First-principles data

SrNiCuGe in R3m
functional: r²SCAN
Sr 4d projected DOS at the Fermi level (states/eV per Sr atom): 0.34
Ni 3d projected DOS at the Fermi level (states/eV per Ni atom): 0.65
Cu 3d projected DOS at the Fermi level (states/eV per Cu atom): 0.13
Ge 4s projected DOS at the Fermi level (states/eV per Ge atom): 0.025
Ge 4p projected DOS at the Fermi level (states/eV per Ge atom): 0.49

Ba$_{3}$(CO$_{3}$)Cl$_{4}$ in Pnma
functional: r2SCAN + SOC
SOC-induced valence-band spin splitting: 0.00 meV
linear spin-splitting coefficient for holes: 0.00 eV Å
magnitude of the conduction-band spin splitting: 0.00 meV
SOC-induced spin-splitting parameter α (conduction band): 0.00 eV Å

CaMnSi in P4/nmm
functional: r2SCAN+rVV10
highest spin moment in any atom-centred sphere: 3.72 Bohr magnetons
observed: ordered moment 3.27 μB (powder, for Mn, neutron diffraction)

cryolite-type sodium hexafluoromanganate(III)
functional: r2SCAN+U
conduction-band effective mass along b: 7.3 m_e
electron m* (∥ a): 23 m_e

Y$_{3}$Ni$_{8}$Al in R3m
functional: r²SCAN
plasma frequency: 2.46 eV
r.m.s. Fermi speed: 2.13 ×10⁵ m/s
ρλ: 18.4 ×10⁻¹⁶ Ω m²
ω$_{p}$,min: 2.11 eV
maximum plasma frequency: 2.61 eV
product of bulk resistivity and mean free path (ρ$_{0λ}$) along the optimal axis: 16.7 ×10⁻¹⁶ Ω m²

CaYbPI in R3m
functional: HSE
calculated minimum direct energy gap: 1.48 eV
calculated band gap with SOC: 0.86 eV
calculated smallest same-k valence-to-conduction gap with SOC: 0.93 eV

Ba3In2Al3 in P63/mmc
functional: r²SCAN
⟨ε$_{2}$^inter⟩ (800–2500 nm): 29

Ba$_{2}$MgIn$_{6}$ in P-3m1
functional: r²SCAN
mean Bader effective charge Q$_{B}$ of Ba: 1.17 e
mean Bader effective charge Q$_{B}$ of Mg: 1.32 e
mean Bader effective charge Q$_{B}$ of In: -0.61 e

RbTiVBr6 in C2/c
functional: HSE
calculated minimum direct energy gap: 2.23 eV

Sc$_{5}$MgPd$_{6}$ in Immm
functional: r²SCAN
spectral extent of optical hyperbolicity: 0.00 eV
⟨ε$_{2}$^inter⟩ (800–2500 nm): 22

YSnSe in I4/mmm
functional: r2SCAN+rVV10
heat of formation: -1.4 eV/atom

BiCu$_{3}$S$_{4}$ in Pmn2$_{1}$
functional: r²SCAN
mean Bi Bader volume: 25.1 Å³
mean Cu Bader volume: 13.4 Å³
mean S Bader volume: 24.0 Å³